Crystal	Space group	experiment	Method	Remark	ΔEf [eV/atom]
Lu5Sc3C6	P1	-	r2SCAN+SOC	doubtful: it includes the strain energy of another functional's geometry	-0.61
monoclinic Ga2AgCuV4	Pm	-	HSE06 hybrid DFT	-	-0.09
orthorhombic Ca2GeS4	Fddd	-	SevenNet-l3i5 (machine-learned potential)	-	-1.35
monoclinic In5Cu2Sr	C2/m	-	r2SCAN+SOC	-	-0.26
rhombohedral ordered AlP0.5As0.5	R-3m	-	HSE06 hybrid DFT	-	-0.33
tetragonal TaYO4	I41md	TaYO4 (M' monoclinic, P2/c): formation enthalpy = -2067 kJ/mol, or -3.571 eV/atom (powder, 298 K, oxide melt solution calorimetry with literature oxide enthalpies)	GGA-PBEsol	-	-3.25
La4AlSbSeS	P-1	-	MACE-MPA-0 (machine-learned potential)	-	-1.34
trigonal Ca6S2OCl6	P-31m	-	r2SCAN+D3(BJ)	-	-2.72
monoclinic Rh2IrVY2	C2/m	-	HSE06 hybrid DFT	doubtful: it includes the strain energy of another functional's geometry	-0.92
ScBiO3	P21/c	-	HSE06 hybrid DFT	-	-2.37
orthorhombic ordered Sc2LiAl0.5Ga1.5	Amm2	-	r2SCAN+rVV10	-	-0.45
Ti2WMoC4	R3m	-	HSE06 hybrid DFT	doubtful: it includes the strain energy of another functional's geometry	-0.46
monoclinic Cu2Lu2O5	C2/m	-	HSE06 hybrid DFT	doubtful: it includes the strain energy of another functional's geometry	-2.18
monoclinic Cd4BeSe2S3	C2	-	r2SCAN meta-GGA	-	-0.82
tetragonal Al2Ir3Mo	P4/mmm	-	GGA-PBEsol	-	-0.71
tetragonal PtTi2Ge2	P4/mbm	-	BLYP	doubtful: it includes the strain energy of another functional's geometry	-0.48